First-principles data

FeCaCO₂ in No. 123; SevenNet-0 (machine-learned potential); volume 11 Å³ per atom
NbTiBa₂O₆ in No. 123; SevenNet-0 (machine-learned potential); volume 14 Å³ per atom
Mg₃Sb₂ in No. 164; PBEsol+D3(BJ); volume 25 Å³ per atom [expt.: volume = 26.18 Å³/atom (diffraction)]
PbTaSe₂ in No. 187; r²SCAN; volume 24 Å³ per atom [expt.: volume = 23.96 Å³/atom (diffraction)]
L12 SnPd₃ in No. 221; MACE-MPA-0 (machine-learned potential); volume 17 Å³ per atom [expt.: volume = 15.61 Å³/atom (diffraction)]
Ti₂SnPb₃O₉ in No. 65, at 3 GPa; PET-OMat-S (machine-learned potential); volume 13 Å³ per atom
Ge₂Sb₂Se₂Te₃ in No. 8, +3% biaxial strain in the (001) plane; PBE; volume 33 Å³ per atom
Al₄SrO₇ in No. 15, -1.2% uniaxial strain along [100]; rigid-ion Morse (force field); volume 12 Å³ per atom [expt.: unstrained Al4SrO7 (C2/c): volume = 13.03 Å³/atom (diffraction)]